Computed values

Crystal  Symmetry  Case  Method  Result  measured
VFe4Co  P4/mmm  (116) surface  DFT-r2SCAN  γ$_{surf}$ 2.83 J/m²  -
ThTlF$_{5}$  P2$_{1}$/c  -  DFT-HSE06  calculated band gap 5.88 eV  -
CdAg$_{2}$GeTe$_{3}$Se  Cm  -  DFT-HSE06  calculated direct gap E$_{g}$^dir 0.64 eV; calculated band gap in the presence of spin-orbit coupling 0.47 eV  -
Ti$_{2}$GdNaO$_{6}$  Pmn2$_{1}$  neutral vacant Ti site  r2SCAN+U  total magnetic moment change ΔM upon vacancy formation 0.00 μ_B  -
Y2Co3Al  R-3m  no spin  DFT-r2SCAN  ΔH$_{f}$ -0.12 eV/atom  -
V$_{2}$Zn$_{3}$O$_{8}$  Cmce  neutral vacant O site, oxygen chemical potential at its upper limit  DFT-r2SCAN  energy of formation 4.97 eV  -
Al$_{2}$CuMn(114) surface  I4/mmm  -  DFT-r2SCAN  γ$_{surf}$ 1.39 J/m²  -
La15ScSi24O72  P1  -  DFT-HSE06  calculated band gap 6.12 eV  -
RuZn$_{12}$Cd$_{3}$Se$_{16}$(112) surface  I$\bar{4}$2m  -  DFT-r2SCAN  γ$_{surf}$ 0.57 J/m²  -
Ti$_{6}$ON(11$\bar{2}$2) surface  P$\bar{3}$1c  -  DFT-r2SCAN  vacuum work function 3.94 eV  -
ZrS$_{2}$  P$\bar{3}$m1  temperature: 300, carriers: electrons, doping: 19  DFT-r2SCAN  n-type power factor anisotropy at 300 K (AMSET, best-axis peak over worst-axis value at the same doping) 5.2; peak dimensionless figure of merit for electron carriers at 300 K with an assumed phonon thermal conductivity κ$_{ph}$ 0.54; electron DP constant 3.5 eV; electronic relative permittivity ε$_{el}$ provided to AMSET 8.1  -
TiBi$_{16}$Sr$_{7}$O$_{48}$  P$\bar{3}$1m  -  DFT-PBEsol  mean atomic volume 15.4 A^3/atom  -
Sc2Ti3Ge4  P21/c  -  DFT-r2SCAN  site magnetic moment (max.) 0.50 μ_B; saturation magnetization 0.12 T; magnitude of the spin polarization at the Fermi level 1 %; energy advantage of parallel spin alignment over the best alternative arrangement 5 meV per magnetic atom  -
Na2CdSiO4  I-42m  -  DFT-r2SCAN  theoretical density 3.85 g/cm^3; E$_{hull}$ (compound itself excluded from the hull) 46 meV per atom; cohesive energy 4.59 eV/atom  -
Cd$_{4}$PdSr(010) surface  Cmcm  -  DFT-r2SCAN  vacuum work function 3.65 eV  -
pyrochlore Ta$_{2}$Cd$_{2}$O$_{7}$  -  -  DFT-HSE06  mean atomic volume 12.8 A^3/atom  volume 12.71 Å³/atom (diffraction)
tetragonal Ni$_{3}$P  -  -  DFT-r2SCAN  bulk modulus 221 GPa  bulk modulus 195 GPa (schreibersite, 298 K, isothermal, 3rd-order Birch-Murnaghan fit, powder and single-crystal data combined, synchrotron XRD compression)
AlGa$_{2}$AsTe$_{3}$  Cm  -  DFT-r2SCAN  high-frequency dielectric constant ε$_{∞}$ (r2SCAN) 9.68  -
Fe$_{9}$Zr$_{2}$Th(02$\bar{2}$1) surface  R$\bar{3}$m  -  DFT-r2SCAN  γ$_{surf}$ 2.16 J/m²  -
RuGaO$_{4}$  I4$_{1}$md  -  DFT-r2SCAN  modulus of rigidity (G) 93 GPa; Young modulus 246 GPa  -
Mn$_{2}$LiN$_{3}$(001) surface  Cmc2$_{1}$  -  DFT-r2SCAN  r2SCAN molecular adsorption energy of H$_{2}$ -0.05 eV  -
LiTeBr$_{4}$(011) surface  P$\bar{1}$  -  r2SCAN+rVV10  IP 6.21 eV  -
TaMnO$_{4}$  P$\bar{1}$  -  r2SCAN+U  mean atomic volume 11.1 A^3/atom  -
EuH  Fm$\bar{3}$m  -  DFT-r2SCAN  ΔH$_{f}$ -0.48 eV/atom  -
GeSi$_{2}$O$_{6}$  C2  -  DFT-r2SCAN  ΔH$_{f}$ -2.59 eV/atom  -
BiSnPt$_{2}$Ba(013) surface  P2$_{1}$/m  -  r2SCAN+rVV10  vacuum work function 3.69 eV  -
AuSiP(11$\bar{2}$0) surface  R3m  -  r2SCAN+rVV10  CBM depth below vacuum (semi-local functional) 4.90 eV; semilocal IP 5.95 eV  -
NiTe  P4$_{2}$/m  -  r2SCAN+rVV10  theoretical density 7.40 g/cm^3; E$_{hull}$ (compound itself excluded from the hull) 211 meV per atom; cohesive energy 3.70 eV/atom; total density of states (TDOS) at E$_{F}$ 0.19 per eV per atom  NiTe (NiAs type, P63/mmc): density 8.5 g/cm³ (X-ray density, X-ray powder diffraction); NiTe (P63/mmc): cohesive energy 660 kJ/mol (heats of formation)
Zn$_{4}$CdS$_{5}$  I$\bar{4}$  -  DFT-HSE06  calculated band gap 3.09 eV  Zn4CdS5 (alloy, F-43m): band gap 3.25 eV (film, 190 nm, optical absorption)
Ti$_{15}$PdS$_{32}$  R3m  -  DFT-r2SCAN  ΔH$_{f}$ -1.40 eV/atom  -
Ni$_{3}$K$_{4}$O$_{6}$  P1  -  r2SCAN+U  magnetic moment per atom 0.00 μB per atom  -
Nb$_{4}$Cu$_{8}$Y$_{3}$PbSr$_{8}$O$_{32}$  Immm  -  DFT-r2SCAN  bulk modulus 141 GPa  -